DFT results

At the HSE06+D3 level, Ge2PoI2 [R-3m] shows a calculated E_g of 1.34 eV.
According to r2SCAN, Li2CaAs2 [I4/mmm] has a calculated E_g of 0.00 eV.
At the GW (G0W0 from r2SCAN) level, Al2Se3 [Cc] shows a calculated E_g of 3.59 eV. Experiment gives it a band gap of 3.1 eV.
According to HSE06, Cd7Se6Br2 [P-4m2] has a calculated E_g of 1.79 eV.
At the HSE06 level, Rb2Pd3PtO6 [R-3m] shows a calculated E_g of 2.70 eV.
At the HSE06 level, LiAlI4 [Pmn2_1] shows a calculated E_g of 3.90 eV.
At the DD-r2SCANH with spin-orbit coupling level, Tl2MgCl4 [I4/mmm] shows a calculated E_g of 5.62 eV.
According to r2SCAN+rVV10, ThAsPo2 [Cmcm] has a calculated E_g of 0.00 eV.
At the HSE06 level, Tl2Cu2TiSe4 [P42/mcm] shows a calculated E_g of 1.45 eV.
At the an optimally tuned hybrid with spin-orbit coupling level, Sr2ScIn3O8 [Pmn2_1] shows a calculated E_g of 4.65 eV.
According to HSE06 with spin-orbit coupling, Ge2Se3 [Cmc2_1] has a calculated E_g of 1.44 eV. As measured, Ge2Se3 (amorphous) has an optical gap of 1.8 eV.
According to HSE06, BaNd3ON3 [P4/mmm] (remark: 4f levels left out) has a calculated E_g of 0.52 eV.
At the DD-r2SCANH with spin-orbit coupling level, NaSn2Br5 [C2/c] shows a calculated E_g of 3.71 eV.
At the r2SCAN+rVV10 level, Cs3In4Sb4 [I4/mmm] shows a calculated E_g of 0.00 eV.
At the r2SCAN level, RbFeZnAs2 [I-4m2] shows a calculated E_g of 0.36 eV.
At the HSE06 level, HgPSeS2 [P-1] shows a calculated E_g of 2.12 eV.